[vdW-DF-cx] BCT-ZnO, +3% biaxial strain in the (001) plane: me* = 0.16 m₀; vs observed: unstrained ZnO (P63mc): electron mass 0.3 m_e
[SevenNet-0 (machine-learned potential)] PdCo (P-3m1), -1% biaxial strain in the (0001) plane (remark: not the ground state): energy relative to the unstrained structure = 2.924 meV per atom, average in-plane normal stress (+ tensile, − compressive) = -3.566 GPa